DFT results

Sc2YAl2N5 (R3m), +3% biaxial strain in the (0001) plane; DFT (r2SCAN); lowest zone-center optical phonon frequency (negative if imaginary): 91.57 cm⁻¹
scheelite-type VScO4 (I4_1/a, No. 88); DFT (PBEsol); volume: 10 Å3/atom [lab value: VScO4 (I41/amd): volume = 11.72 Å³/atom (diffraction)]
Cs3TeO4F (P-43m, No. 215); DFT (PBEsol) (remark: without LO-TO splitting); highest phonon wavenumber at q = 0 (without LO–TO splitting): 764 cm⁻¹
α-MoTe2; r2SCAN+rVV10+SOC; volume: 26 Å3/atom [lab value: volume = 24.96 Å³/atom (diffraction)]